Simulation summary

We ran optB86b-vdW on cubic perovskite CoF₃Rb and found that its atomic volume is 14.0 Å^3/atom.

When NaAsS2 in P21/c is calculated with LAK, the length of lattice vector a is 5.846 angstrom, the b lattice parameter is 11.556 angstrom, the c-axis length is 5.653 angstrom and the ∠(a, c) is 90.10 °.

We ran PBE0 on K₂Mo₃O₁₀ in C2/c and found that its calculated Eg is 5.81 eV.

When Be2SiO4 in R-3 is calculated with revTPSS, the isotropic shear modulus is 95.9 GPa, the E_iso is 244 GPa, the polycrystalline Poisson's ratio ν is 0.273, the elastic tensor component C11 is 313 GPa, the elastic tensor component C12 is 133 GPa and the elastic tensor component C13 is 85.8 GPa. Measurements on it find a shear modulus of 98.9 GPa (phenacite, single crystal, 298 K, isotropic average), a C11 of 341.9 GPa (phenacite, single crystal, 298 K), a C12 of 148 GPa and a C13 of 136 GPa.

We ran DFT-HSE06 on orthorhombic I in Cmce and found that its calculated Eg is 2.06 eV. Experiment gives it a band gap of 1.35 eV (electrical and photoconductivity measurements).

When Ta3N5 in Cmcm is calculated with r2SCAN+D3, the formation energy is -1.29 eV per atom. As measured, Ta3N5 (Cmcm) has a formation enthalpy of -849.8 kJ/mol (powder, high-temperature oxide melt drop solution calorimetry).

We ran r2SCAN0 on AlB2-type B₂Zr in P6/mmm and found that its atomic volume is 10.2 Å^3/atom. Experiment gives it a volume of 10.18 Å³/atom (diffraction).

When CdP₄ in P2₁/c is calculated with DFT-r2SCAN, the atomic volume is 20.7 Å^3/atom. As measured, it has a volume of 20.67 Å³/atom (diffraction).